{"formula": "Na2ZnO2", "sg": "Ibam", "xc": "MACE-MPA-0 (machine-learned potential)", "volume [Å^3/atom]": 13.9}
{"formula": "ilmenite-type CoMnO3", "case": "(0001) biaxial strain, ε = -0.8%", "xc": "MACE-MPA-0 (machine-learned potential)", "remark": "not the ground state", "volume [Å^3/atom]": 10.3}
{"formula": "SiO2", "sg": "Cmce", "case": "+1.5% uniaxial deformation along [010]", "xc": "non-SCC DFTB (tight binding)", "volume [Å^3/atom]": 16.6, "lab value": "unstrained SiO2 (P3221): volume = 12.57 Å³/atom (diffraction)"}
{"formula": "trigonal Se", "case": "(0001) biaxial strain, ε = +1%", "xc": "LDA", "volume [Å^3/atom]": 23.1, "lab value": "unstrained Se (P3221): volume = 27.10 Å³/atom (diffraction)"}
{"formula": "ordered Sn0.5Ge0.5", "sg": "P63mc", "case": "at a pressure of 6 GPa", "xc": "GGA-PBEsol", "volume [Å^3/atom]": 26.0}
{"formula": "RuPdSi4", "sg": "R-3m", "xc": "PET-OMat-S (machine-learned potential)", "volume [Å^3/atom]": 15.7}
{"formula": "Li2BiNbO6", "sg": "R3", "case": "-1.5% biaxial strain in the (0001) plane", "xc": "GGA-PBEsol", "volume [Å^3/atom]": 10.8}
{"formula": "Al2ZrO5", "sg": "Cmcm", "case": "(001) biaxial strain, ε = +1%", "xc": "rigid-ion Morse (force field)", "volume [Å^3/atom]": 11.3}
{"formula": "Sr2SeSO6", "sg": "Pm", "xc": "GGA-PBEsol", "volume [Å^3/atom]": 14.5}
{"formula": "BiSbTe3", "sg": "R3m", "xc": "PBE+D3(BJ)", "volume [Å^3/atom]": 32.4}
{"formula": "AlBNSb", "sg": "P3m1", "case": "at a pressure of 5 GPa", "xc": "PET-OMat-S (machine-learned potential)", "volume [Å^3/atom]": 14.2}
{"formula": "HoCoCd2Ga3", "sg": "P-4m2", "case": "(001) biaxial strain, ε = +3%", "xc": "MACE-MPA-0 (machine-learned potential)", "volume [Å^3/atom]": 20.1}
{"formula": "GeSSe", "sg": "P3m1", "case": "+1% uniaxial strain along [1-100]", "xc": "PBE+D3(BJ)", "volume [Å^3/atom]": 20.9}
{"formula": "Ta3Ge4Si2", "sg": "C222", "case": "+2% uniaxial strain along [001]", "xc": "r²SCAN", "volume [Å^3/atom]": 15.7}
{"formula": "TaNbP2", "sg": "Imm2", "xc": "PET-OMat-S (machine-learned potential)", "volume [Å^3/atom]": 16.0}
{"formula": "zinc-blende PbS", "xc": "rev-vdW-DF2", "volume [Å^3/atom]": 35.9, "lab value": "PbS (Fm-3m): volume = 26.15 Å³/atom (diffraction)"}
{"formula": "CdZnS2", "sg": "Cm", "xc": "Stillinger-Weber (force field)", "volume [Å^3/atom]": 22.2}
{"formula": "Zr3W3Sb2", "sg": "R32", "xc": "GGA-PBEsol", "volume [Å^3/atom]": 18.5}
{"formula": "GaInAlN3", "sg": "Imm2", "xc": "PET-OMat-S (machine-learned potential)", "volume [Å^3/atom]": 10.5}
{"formula": "MnP-type NiSi", "sg": "Pnma", "xc": "GGA-PBE", "volume [Å^3/atom]": 12.2, "lab value": "volume = 12.15 Å³/atom (diffraction)"}
{"formula": "HfNb2MoSi4", "sg": "Pmmm", "case": "at a pressure of 10 GPa", "xc": "PET-MAD-S 1.6 (machine-learned potential)", "volume [Å^3/atom]": 14.9}
{"formula": "SrCaBi", "sg": "I4/mmm", "xc": "GGA-PBE", "volume [Å^3/atom]": 37.3}
{"formula": "Ba2YAg3O6", "sg": "P4/mmm", "xc": "GGA-PBEsol", "volume [Å^3/atom]": 16.8}
{"formula": "Ti2GeO6", "sg": "C222", "xc": "WC", "volume [Å^3/atom]": 18.9}